Calculated properties

| Crystal | Space group | System | experimental value | Method | Remark | Result |
|---|---|---|---|---|---|---|
| Sc2AlGa3N6 | C2/m, no. 12 | - | - | SevenNet-l3i5 (machine-learned potential) | - | elastic Debye temperature 620.5 K |
| Hg2MgSTe2 | Imm2, no. 44 | (100) surface, t_film = 8.9 Å | - | PBE | - | electron affinity 4.57 eV |
| SnGe | P-3m1, no. 164 | (10-10) surface, H-passivated thin film, t = 3.7 Å | - | PBE | - | ionization energy 4.65 eV |
| NiAg | Pm-3m, no. 221 | - | - | PBE | - | net magnetic moment 0.10 μB/atom |
| LiInS2 | R3m, no. 160 | - | - | PBE+D3 | - | mean electron effective mass 0.38 m_e |
| HfRu | - | (110) slab, about 11 Å thick, with beryllium in place of the outermost hafnium | - | PBEsol+SOC | - | work function 4.46 eV |
| ZrTiSe4 | P2/m | sheet, 3 layers | - | r2SCAN+SOC | - | computed band gap 0.00 eV |
| K3NbO8 | I-42m, no. 121 | Va_{O}⁰ defect (3-fold site), 24-atom supercell, referenced to the pure elements | - | LDA | doubtful: it includes the strain energy of another functional's geometry | formation energy 0.45 eV |
| Cu2SeSO8 | Amm2, no. 38 | - | - | PBE | - | formation energy -0.78 eV/atom |
| ZrLiSiAs | P4/nmm, no. 129 | (100) surface, t_film = 3.6 Å | - | LDA | doubtful: it includes the strain energy of another functional's geometry | surface energy 1.59 J/m2 |
| W3Mo2 | Fmmm, no. 69 | (010) surface, t_film = 8.9 Å | - | optB88-vdW | - | work function 4.89 eV |
| SnSi5C6 | P3m1, no. 156 | Ga_{Si} defect (site 3 of 5), 5% Ga-doped | - | PBEsol | - | computed widest gap near the Fermi level 0.766 eV; computed gap between filled and empty levels 0.000 eV |
| Ir5Co3Al8 | Amm2, no. 38 | - | - | r²SCAN | - | density of states within about 0.4 eV of the Fermi level 0.275 states/eV per atom |
| Ni2GeSi | P21/m | - | - | PW91 | doubtful: it includes the strain energy of another functional's geometry | formation energy -0.39 eV/atom |
| FeB-type YNi | Pnma, no. 62 | - | - | PBE | doubtful: it includes the strain energy of another functional's geometry | formation energy -0.44 eV/atom |
| PtS2 | - | S_{Pt}⁰ defect in a sheet, 36-site supercell | - | LAK | - | ionization energy 5.82 eV |
| Ru2PtCoAl2 | P4mm, no. 99 | (110) surface, t_film = 8.2 Å | - | r²SCAN | - | net magnetic moment 0.55 μB/atom |
| Au3Bi | Pmmn | - | - | MACE-MPA-0 (machine-learned potential) | - | formation energy -0.01 eV/atom |
| WO3 | Im-3, no. 204 | Mo_{W} defect, site fraction 1/8 | - | PBEsol | doubtful: it includes the strain energy of another functional's geometry | substitution energy 0.99 eV |
| WMo3Se4Te4 | P3m1, no. 156 | Bi_{Te} defect (site 1 of 4), site fraction 1/12 | - | PET-OMat-S+D3(BJ) (machine-learned potential) | - | substitution energy 1.08 eV |
| Be2CdZnTe4 | Cm, no. 8 | - | - | PBEsol | - | hole mass (harmonic mean over directions) 0.273 m_e; shear modulus (Hill average) 26.56 GPa; Young's modulus (Hill average) 68.06 GPa |
| orthorhombic RuB2 | - | Va_{Ru}⁰ defect, 24-site supercell | - | r²SCAN | - | mean outward shift of the defect site's first shell of neighbours -0.076 Å; largest shift of a host atom 0.121 Å |
| chalcopyrite CuInSe2 | I-42d, no. 122 | (110) surface, t_film = 4.2 Å | CuInSe2 (I-42d): ionisation energy 5.65 eV (single crystal, (011) face, photoelectron spectroscopy) | PBE | - | ionization energy 5.27 eV |
| HfZrO4 | Cmmm | neutral Zr vacancy, 24-atom cell, from the pure elements | - | PBEsol | - | formation energy 17.63 eV |